Simulation summary

Compound  Space group  Case  Theory  Remark  Result  expt.
PdCuSn  P4/nmm, #129  -  r2SCAN  -  reflectance at 589 nm 71.97 %; refractive index at 589 nm 0.961; extinction coefficient at 589 nm 3.141; extinction coefficient at 193 nm 1.841  -
Ca6SSe3Te2  C2/m  -  HSE06  -  formation energy -2.07 eV/atom  -
stannite-type Cu₂HgSiTe₄  -  (100) slab, slab thickness = 6.1 Å  LDA  -  electron affinity 4.16 eV  -
In₉Ga₂Sn  Pmmm, #47  neutral Ga vacancy, 24-atom supercell, referenced to the pure elements  PBEsol  -  formation energy 0.17 eV  -
LaPS  Pnma, #62  -  r2SCAN  -  lattice constant a 5.733 Å; lattice constant b 5.625 Å; lattice constant c 17.34 Å; density 4.798 g/cm³; mean distance to the nearest neighbour 2.671 Å; mean distance from S to its 5 nearest neighbours 2.941 Å  -
Pd₃Sn₂S₂  I2₁3, #199  Te replacing S, on 1 of 8 sublattice sites  LDA  doubtful: it includes the strain energy of another functional's geometry  substitution energy 1.21 eV  -
La2Y2Zn3Ga  R3m  -  r2SCAN  -  transverse speed of sound in a polycrystal 2.229 km/s; elastic Debye temperature 253.5 K  -
In₇As₅Sb₂  Cm, #8  neutral In vacancy (site 4 of 7), 42-atom supercell, referenced to the pure elements  SevenNet-0 (machine-learned potential)  -  formation energy 1.43 eV  -
Co₃PtNi₂  P3m1, #156  (112̄0) slab, slab thickness = 7.7 Å  HSEsol  -  largest spin moment on one atom 2.305 μB  -
dinickel germanide (Ni₂Ge)  P6̄2m, #189  -  PBEsol  -  density of states within about 0.4 eV of the Fermi level 0.509 states/eV per atom  -
Ta₂BSe₂  -  Te replacing Se in a sheet, on 1 of 14 sublattice sites  TASK  doubtful  work function 5.12 eV  -
ordered PbSe₀.₅Te₀.₅  Pmmn, #59  (100) slab, slab thickness = 17.7 Å  HSE06  -  calculated smallest direct gap 1.042 eV  bulk PbSe0.5Te0.5 (alloy, Fm-3m): band gap = 0.3 eV (300 K, optical gap)
Pd₃AuIn  Cmcm, #63  (100) slab, slab thickness = 4.6 Å  r2SCAN  -  work function 4.98 eV  -
Sc5Si2Te  Fmmm  -  PBEsol  -  density of states within about 0.4 eV of the Fermi level 1.256 states/eV per atom  -
Ba4Nb2O9  P63/m  -  HSE06  -  calculated widest gap near the Fermi level 5.219 eV; calculated gap between filled and empty levels 5.219 eV  -
YbIr2  Fd-3m  Lu substituting for Yb, 1 in 8  r2SCAN  -  substitution energy -0.60 eV  -